Simulation summary

| Compound | Symmetry | Case | experiment | Functional | Result |
|---|---|---|---|---|---|
| tetragonal VCs2F6 | #139 | - | - | r2SCAN+U | crystallographic density Dx 3.94 g/cc; energy relative to competing phases -40 meV per atom |
| BaAlSi | P-6m2 | - | - | r2SCAN+rVV10 | net spin moment 0.0 μB per atom |
| triclinic CdBiO2F | #2 | - | - | r2SCAN | net spin moment 0.0 μB per atom |
| orthorhombic bismuth sulfochloride | #62 | - | - | r2SCAN with spin-orbit coupling | valence-band-edge spin splitting calculated with r²SCAN 0.000 meV; Rashba parameter at the VBM (r2SCAN) 0.00 eV Å; conduction-band-edge spin splitting calculated with r²SCAN 0.000 meV; αR (CBM, r2SCAN) 0.00 eV Å; valley splitting Δv of the valence band edge at the r²SCAN level 0.000 meV |
| tetragonal OsTh2N4 | #139 | - | - | PBEsol | net spin moment 0.0 μB per atom |
| YOF | R-3m | no spin | YOF (rhombohedral, R-3m): density = 5.23 g/cm³ (powder, X-ray density, X-ray diffraction) | HSE06+D3 | calculated direct gap Eg^dir 6.69 eV; crystallographic density Dx 5.18 g/cc |
| rhombohedral AlZnEuO4 | #160 | - | - | PBEsol | energy to promote an f electron to empty band states (Hubbard-I limit) 7.8 eV |
| CrAsO3 | Pnma | - | - | PBE | maximum local moment m_max 2.35 μB; saturation magnetisation μ_0M_s 0.00 T; energetic preference for ferromagnetism over the lowest-lying alternative ordering -10 meV per magnetic atom |
| cubic MnCa2TeO6 | #225 | - | - | r2SCAN+U | cell volume per atom 12 Å^3/atom |
| rhombohedral MgCeF6 | #148 | - | - | r2SCAN+rVV10 | cell volume per atom 14 Å^3/atom |
| delafossite cuprous ferrite | - | compare: mixture | volume = 11.41 Å³/atom (diffraction), formation enthalpy = -127.3 kcal/mol (single crystal, 298 K) | LDA | V0 (LDA) 9.29 Å^3/atom; energy of formation ΔEf (DFT-LDA) -1.171 eV/atom; largest atomic magnetic moment in the local density approximation 0.90 μB |
| monoclinic CdNa2Se2 | #14 | - | - | r2SCAN+rVV10 | formation energy from the elements -1.1 eV/atom |